First-principles data

AlBaCuZn (space group R3m) by HSE06 → density of states within about 0.2 eV of the Fermi level 0.411 states/eV per atom, mean Fermi velocity 5.919 10⁵ m/s
SrBaHfVO6 (space group F-43m), spins ferromagnetic by WC → volume 13 Å³ per atom
Ag₂BeGeS₄ (space group I-42m) by r2SCAN → bulk modulus 71 GPa
Ag₁₂AuIn₃ (space group P4/mmm) by SOGGA → volume 17 Å³ per atom
C₇Ta₄Zr₃ (space group R3m), -4.5% biaxial strain in the (0001) plane, other dimensions held by r2SCAN → density of states within about 0.4 eV of the Fermi level 0.240 states/eV per atom, energy relative to the unstrained cell 117.3 meV/atom, mean in-plane stress, positive in tension -38.56 GPa
B20 CrGe (space group P213) by HSE06 (remark: doubtful: the cell isn't fully relaxed) → volume 14 Å³ per atom
wurtzite-derived Mg₂N₃P by r2SCAN → hole mass (harmonic mean over directions) 1.161 m_e
CaRuO4 (space group I41/amd), -3% biaxial strain in the (001) plane by mBEEF → net moment 0.0 μB per atom
CSe₂ (space group P4₂/mnm), at 2 GPa by rVV10 → mean electron mass 0.63 electron masses
CuGaNi₂ (space group P4/mmm) by RPA@r2SCAN → energy of formation -0.3 eV per atom
MgY2Se4 (space group I-4) by r2SCAN → volume 33 Å³ per atom
ordered Sr₀.₂₅Ca₀.₇₅O (space group Pm-3m) by rigid-ion Morse (force field) → longitudinal speed of sound in a polycrystal 6.805 km/s, transverse speed of sound in a polycrystal 3.833 km/s, elastic Debye temperature 521.0 K
NbMo2Se2Te4 (space group P3m1) by BEEF-vdW → volume 26 Å³ per atom
Al₄Fe₃Mn₂ (space group P-3m1) by r2SCAN → calculated band gap 0.0 eV
CoIrPdY₄ (space group P2/m) by r2SCAN → density of states within about 0.4 eV of the Fermi level 0.526 states/eV per atom, shear modulus (Hill average) 35.62 GPa, Young's modulus (Hill average) 94.28 GPa, Poisson's ratio (Hill average) 0.323, longitudinal speed of sound in a polycrystal 4.238 km/s, transverse speed of sound in a polycrystal 2.166 km/s
Nb₂O₆Sc (space group P2₁), -1% uniaxial strain along [100] by PBEsol → volume 12 Å³ per atom
SZn (space group P3m1), at 6 GPa by MACE-MPA-0 (machine-learned potential) → volume 19 Å³ per atom [observed: SZn (10-layer polytype, P63mc) at ambient pressure: volume 19.76 Å³/atom (diffraction)]
CoNiPd₄ (space group Amm2) by PET-OMat-S (machine-learned potential) (remark: without LO-TO splitting) → top optical phonon 231 cm⁻¹
ClLuSe (space group Pmmn) by LMBJ (remark: doubtful) → hole mass (harmonic mean over directions) 0.803 m_e
Co₂Pt₃ (space group R-3m), on the lattice of Ir2Pt3 by PBEsol → net moment 0.9 μB per atom
HfPtS₈Sn₂ (space group C2/m) by r2SCAN → lattice constant a 12.51 Å, lattice constant b 7.386 Å, lattice constant c 7.106 Å, density 5.288 g/cm³, mean distance to the nearest neighbour 2.467 Å, β of the conventional cell 123.9 °
Cs2ZrI3Cl3 (space group Fmm2) by DSH → calculated smallest direct gap 4.362 eV
IrO₆RbSb (space group P312), on the lattice of RbIrAsO6 by PBEsol → density of states within about 0.2 eV of the Fermi level 0.921 states/eV per atom
Cd3GeS3Te (space group Amm2), -3% biaxial strain in the (001) plane by HSE06 → lattice constant a 4.040 Å, lattice constant b 9.131 Å, lattice constant c 11.37 Å, density 5.017 g/cm³, mean distance to the nearest neighbour 2.571 Å, shortest distance from Te to its first shell of neighbours 2.772 Å